DFT results

DFT-PBE predicts that tetragonal CuFeSe2 (space group P-42m, tetragonal) has a volume of 21.4 Å³/atom. Experiment gives CuFeSe2 (P-42c) a volume of 21.12 Å³/atom (diffraction).
DFT-r2SCAN predicts that SrGe2 (space group P42/mmc) has a formation enthalpy of -0.51 eV/atom.
an optimally tuned hybrid with spin-orbit coupling predicts that K2CdO2 (space group Pbcn) has a calculated bandgap of 3.56 eV.
DFT-r2SCAN predicts that hexagonal Ca3La3CoBi2 (space group P-62m, hexagonal) has a formation enthalpy of -0.54 eV/atom.
the Bethe-Salpeter equation (on r2SCAN's bands) predicts that Lu3TaO7 (space group C2221) has a lowest singlet exciton binding energy from the Bethe–Salpeter equation of 0.670 eV, an energy of the first bright exciton relative to the lowest singlet exciton of 218 meV, an energy difference ΔE between the first non-dark singlet state and the lowest singlet state of 218 meV, a total oscillator strength f_tot of the first bright exciton of 0.28 per nm³, a first bright exciton's oscillator strength in its most strongly absorbed polarisation of 0.8 per nm³ and an energy of the lowest singlet exciton relative to the lowest triplet of 61.7 meV.
r2SCAN+rVV10 predicts that orthorhombic ZnInSbTe (space group Pmn2_1, orthorhombic) has a calculated bandgap of 0.73 eV.
DFT-HSE06 gives trigonal CuInAs2S6 (space group P31c, trigonal) a calculated bandgap of 1.88 eV.
DFT-r2SCAN predicts that orthorhombic ScOs2B2 (space group Fddd, orthorhombic) has a theoretical density of 10.81 g/cm3, an E_hull (compound itself excluded from the hull) of 139 meV per atom, a cohesive energy of 6.98 eV/atom and a total DOS at the Fermi energy of 0.28 per eV per atom.
DFT-PBE predicts that AgTaF6 (space group Fm-3m) has a formation enthalpy of -2.75 eV/atom.
DFT-r2SCAN predicts that scheelite-type CaSeO4 has a net spin moment of 0.00 Bohr magnetons per atom.
DFT-r2SCAN predicts that Rh2O3 (space group R-3m) has a volume of 11.1 Å³/atom.
DFT-r2SCAN gives Ba2OSe (space group R-3m) a theoretical density of 5.47 g/cm3, an E_hull (compound itself excluded from the hull) of 130 meV per atom and a cohesive energy of 4.80 eV/atom.
DFT-r2SCAN predicts that orthorhombic TaVAl (space group Cmcm, orthorhombic) has a net spin moment of 0.00 Bohr magnetons per atom.
an optimally tuned hybrid (PBE-based, with a spin-orbit correction) gives cubic Rb2HgZnF6 (space group Fm-3m, cubic) a calculated energy difference ΔE_g between the smallest direct and fundamental band gaps using the optimally tuned (OT) hybrid of 0.00 eV.
r2SCAN+rVV10 predicts that monoclinic NaAgFe2Se4 (space group Cm, monoclinic) has a formation enthalpy of -0.42 eV/atom.
DFT-r2SCAN predicts that monoclinic Sr2(SeO3)(SeO4) (space group P2_1, monoclinic) has a formation enthalpy of -1.93 eV/atom.
DFT-r2SCAN gives Hf9Zr4Fe23 (space group Amm2) a formation enthalpy of -0.19 eV/atom.
DFT-PBE predicts that monoclinic CsAsF4 (space group P2_1, monoclinic) has a volume of 22.8 Å³/atom. When it is measured, the volume is 21.10 Å³/atom (diffraction).
DFT-r2SCAN predicts that monoclinic Li2PbO2 (space group Pm, monoclinic) has a net spin moment of 0.00 Bohr magnetons per atom.
DD-r2SCANH with spin-orbit coupling predicts that rhombohedral CsCaCl3 (space group R-3c, rhombohedral) has a DD-r2SCANH minimum direct gap minus fundamental gap of 0.00 eV.
DFT-r2SCAN gives orthorhombic U2MoB6 (space group Pbam, orthorhombic) a volume of 10.9 Å³/atom.
DFT-r2SCAN gives Ba2Hg (space group I4/mmm) a volume of 45.7 Å³/atom. Measurements on it find a volume of 44.66 Å³/atom (diffraction).
DFT-r2SCAN gives monoclinic Sr2NbMoO6 (space group P2_1/c, monoclinic) a stabilisation energy of non-collinear magnetic order with respect to the lowest-energy collinear order of 0.0 meV per magnetic atom, an energy gain of noncollinear order at fixed geometry of 0.0 meV per magnetic atom, an energy lowering from the most stable planar or collinear to a non-coplanar spin structure of 0.0 meV per magnetic atom, a stabilisation energy of the lowest-energy order found (collinear or non-collinear) with respect to the candidate's own magnetic order of 10.4 meV per magnetic atom, a net magnetisation per magnetic atom with non-collinear spins allowed of 0.00 μB and a magnetisation with non-collinear order allowed of 0.00 T.
r2SCAN+U predicts that trirutile CoTa2O6 has a formation enthalpy of -2.81 eV/atom.